First-principles data

With DFT (r2SCAN), we obtain for NaTbO2 in I4_1/amd (+1% biaxial strain parallel to (001)) a largest single-site spin moment (m_max) of 5.882 μ_B, an energy relative to the unstrained structure of 2.036 meV atom⁻¹ and an average in-plane stress (σ_xx + σ_yy)/2 (tensile > 0) of 2.345 GPa. Calculations on MgV2F6 in C2/m with DFT (LDA) (remark: not the ground state) yield a largest single-site spin moment (m_max) of 3.049 μ_B. Calculations on InMnGaF6 in P312 (-3% biaxial strain parallel to (0001)) with DFT (PBEsol) yield a largest single-site spin moment (m_max) of 4.324 μ_B, an energy relative to the unstrained structure of 8.348 meV atom⁻¹ and an average in-plane stress (σ_xx + σ_yy)/2 (tensile > 0) of -2.700 GPa. Calculations on Cu2SnSiO6 in Pmm2 with N12 (remark: not the ground state) yield a largest single-site spin moment (m_max) of 0.578 μ_B. With DFT (r2SCAN), we obtain for Mn2CoGa in P4mm (remark: doubtful: a reported test of magnetic order or of stability may not show what is said of it) a largest single-site spin moment (m_max) of 3.431 μ_B. With HSE06+D3(BJ), we obtain for VF2Cl2 in P2/c (pressure: 3 GPa) a largest single-site spin moment (m_max) of 1.024 μ_B. Calculations on Cu2TiSnO6 in Pmm2 with LDA+U (remark: not the ground state) yield a largest single-site spin moment (m_max) of 0.647 μ_B. With r2SCAN0, we obtain for Ni2SiO4 in Fd-3m (-1.5% biaxial strain parallel to (111)) (remark: doubtful) a largest single-site spin moment (m_max) of 1.767 μ_B. In the lab, Ni2SiO4 (Pnma) shows an ordered moment of 2.08 μB (for Ni, the larger of two sites' moments, at 2 K, by neutron diffraction, on a powder). Calculations on Ba3NiO4 in R-3c with DFT (r2SCAN) yield a largest single-site spin moment (m_max) of 1.373 μ_B. Calculations on CuC4N2H4Cl2 in C2/m (at 1.5 GPa) with HSE06+D3(BJ) yield a largest single-site spin moment (m_max) of 0.690 μ_B. Calculations on wolframite-type NiMoO4 (+1% biaxial strain parallel to (010)) with DFT (PBEsol) (remark: not the ground state) yield a largest single-site spin moment (m_max) of 1.482 μ_B, an energy relative to the unstrained structure of 1.777 meV atom⁻¹ and an average in-plane stress (σ_xx + σ_yy)/2 (tensile > 0) of 2.773 GPa. When unstrained NiMoO4 (C2/m) is measured, the ordered moment is 1.62 μB (for Ni, 1.5 K, neutron powder diffraction). With optB88-vdW, we obtain for Hf2VS3Se3 in P3m1 a largest single-site spin moment (m_max) of 1.274 μ_B. Calculations on CdVO3 in Cmcm with SOGGA yield a largest single-site spin moment (m_max) of 0.965 μ_B. With MS0, we obtain for NiRhF6 in R-3 (+1.2% biaxial strain in the (0001) plane) a largest single-site spin moment (m_max) of 1.794 μ_B. With r2SCAN+rVV10, we obtain for Ra2LaFeO6 in Fm-3m (remark: not the ground state) a largest single-site spin moment (m_max) of 2.550 μ_B. With WC, we obtain for Sr2MnSnO6 in I4/m (+1.2% biaxial strain in the (001) plane) a largest single-site spin moment (m_max) of 2.638 μ_B. With hybrid DFT (HSE06), we obtain for ilmenite NiTiO3 (uniaxially strained by -1.5% along [0001]) (remark: not the ground state) a largest single-site spin moment (m_max) of 1.737 μ_B, an energy relative to the unstrained structure of 1.694 meV atom⁻¹ and a uniaxial stress (+ tensile, − compressive) of -3.594 GPa. As measured, unstrained NiTiO3 (ilmenite, R-3) has an ordered moment of 2.25 μB (for Ni). Calculations on BiFeB2O6 in R-3 (lattice fixed to that of YFeB2O6) with hybrid DFT (HSE06) yield a largest single-site spin moment (m_max) of 4.210 μ_B. With hybrid DFT (HSE06), we obtain for RbCrS2 in R3m (+1% biaxial strain in the (10-10) plane) a largest single-site spin moment (m_max) of 3.058 μ_B, an energy relative to the unstrained structure of 1.666 meV atom⁻¹ and an average in-plane stress (σ_xx + σ_yy)/2 (tensile > 0) of 1.214 GPa. Calculations on MoGeO2 in C2/m (lattice fixed to that of MoSnO2) with HSE12s yield a largest single-site spin moment (m_max) of 1.868 μ_B. With r2SCAN+D3(BJ)-ATM, we obtain for Mg2Sc2MoWO8 in C2/m (remark: not the ground state) a largest single-site spin moment (m_max) of 1.613 μ_B. Calculations on Gd2O3 in R-3c with r2SCANh yield a largest single-site spin moment (m_max) of 6.934 μ_B. Calculations on MnFe2S4 in C2/m with HSE12 (remark: doubtful: the cells may be in different spin or electronic states, so their differences needn't come from the stated change) yield a largest single-site spin moment (m_max) of 2.280 μ_B. With DFT (LDA), we obtain for Rb4IrO4 in C2/m a largest single-site spin moment (m_max) of 1.538 μ_B.